Calculated properties

Compound, Space group, System, lab value, Method, E_vac − EF [eV]
copper(311), #225, d_slab = 9.7 Å, work function = 4.42 eV ((311) face), GGA-PBEsol, 4.63